formula  symmetry  system  method  remark  result  expt.
orthorhombic MgAl₂Te₄  Pmm2, #25  -  hybrid DFT (HSE06)  -  theoretical VBM–CBM gap 1.37 eV  -
trigonal Ca₃Si₂O₄(CN₂)₃  P-31m, #162  -  PBE0  -  theoretical VBM–CBM gap 5.51 eV  -
orthorhombic AgAs₂  Pca2₁, #29  -  strained cells' levels (r2SCAN, without spin-orbit coupling)  -  electron deformation potential 2.1 eV  -
trigonal Li₆Os₈Rh₇  P-3m1, #164  -  DFT (r2SCAN)  the magnetic order is undecided  max. atomic moment 0.38 μB; μ_0M_s 0.01 T; magnitude of the spin polarisation of the Fermi-level density of states 3 %; energy gain of the FM state over the most stable alternative spin configuration -3 meV per magnetic atom  -
tetragonal yttrium platinum borocarbide (YPt₂B₂C)  I4/mmm, #139  -  anisotropic Eliashberg theory in PBEsol  -  superconducting transition temperature from anisotropic Eliashberg theory 16.9 K  superconducting temperature = 10 K (LuNi2B2C type)
hexagonal Ga₂SnSe₃  P6₃mc, #186  -  r2SCAN+rVV10  -  calculated density 5.08 g/cc; E_hull (compound itself excluded from the hull) 44 meV/atom; cohesive energy per atom 3.51 eV/atom  -
Li2Zr3N4  R-3m  (11-23) surface  DFT (r2SCAN)  -  E_surf 1.20 J/m²  -
monoclinic Al₇O₃(PO₄)₅  C2, #5  -  DFT (r2SCAN)  -  static relative permittivity 4.8  -
Pa2Fe3Co  Pmna  -  DFT (r2SCAN)  -  median-to-maximum ratio of the plasma frequencies along the three principal axes 0.98; planar-surface αs 37 %; visible light transmission (VLT) at 10 nm film thickness 12 %; quasi-static Q_LSPR (−ε1/ε2) at 633 nm 0.00; reflectivity at 633 nm 62 %; polarization contrast in reflectance at 633 nm 2 points  -
orthorhombic InGa₁₈AlN₂₀  Pmm2, #25  -  DFT (r2SCAN)  -  rigidity modulus 109 GPa; tensile modulus 276 GPa  -
orthorhombic SrCd₂Sb₂  Pnma, #62  -  DFT (r2SCAN)  -  volume per atom 30.6 Å³/atom  SrCd2Sb2 (P-3m1): volume = 30.04 Å³/atom (diffraction)
tetragonal TiMnCo₄Ge₂  I4₁/amd, #141  -  DFT (r2SCAN)  -  net spin moment 0.88 μB/atom  Co2Mn0.5Ti0.5Ge (alloy, Fm-3m): saturation moment per atom = 0.85 μB (low temperature compared to Tc, SQUID magnetometry)
orthorhombic WIr₂B₆  Cmcm, #63  -  DFT (r2SCAN)  -  calculated density 12.63 g/cc; E_hull (compound itself excluded from the hull) 28 meV/atom; cohesive energy per atom 6.83 eV/atom; density of states at the Fermi energy 0.20 per eV per atom  -
NaCa2Y2AsS4  C2/m  -  r2SCAN+rVV10  -  net spin moment 0.00 μB/atom  -
cubic CoAsTe  P2₁3, #198  -  DFT (r2SCAN)  -  theoretical VBM–CBM gap 0.58 eV  -
Sr16NiGa4Si27  P-6m2  -  r2SCAN+rVV10  -  calculated density 3.83 g/cc; E_hull (compound itself excluded from the hull) 23 meV/atom; cohesive energy per atom 4.18 eV/atom; density of states at the Fermi energy 0.46 per eV per atom  -
monoclinic K₂GaAlSe₄  C2/c, #15  -  DFT (r2SCAN)  -  rigidity modulus 14 GPa; tensile modulus 36 GPa  -
GdFeNi4  Cmmm  -  DFT (r2SCAN)  -  max. atomic moment 7.16 μB; μ_0M_s 0.39 T; magnitude of the spin polarisation of the Fermi-level density of states 42 %; energy gain of the FM state over the most stable alternative spin configuration -33 meV per magnetic atom  GdFeNi4 (P6/mmm): saturation moment per atom = 0.542 μB
trigonal Cs₂PbF₆  P-3m1, #164  -  r2SCAN0  without LO-TO splitting  highest optical phonon frequency at Γ 539 1/cm  -
CaC2-type yttrium dicarbide  -  (110) facet  r2SCAN+rVV10  -  work function φ 2.45 eV  -
Cd5P2I4  P31m  -  r2SCAN+rVV10  -  calculated density 4.99 g/cc; E_hull (compound itself excluded from the hull) 11 meV/atom; cohesive energy per atom 2.23 eV/atom  -
KCuFe(PO4)2  P21/c  -  r2SCAN+U  -  net spin moment 0.00 μB/atom  -
TiV11Ga3Si  Cm  -  DFT (PBEsol)  -  net spin moment 0.00 μB/atom  -
half-Heusler MgCuSn  -  -  DFT (PBEsol)  -  net spin moment 0.00 μB/atom  -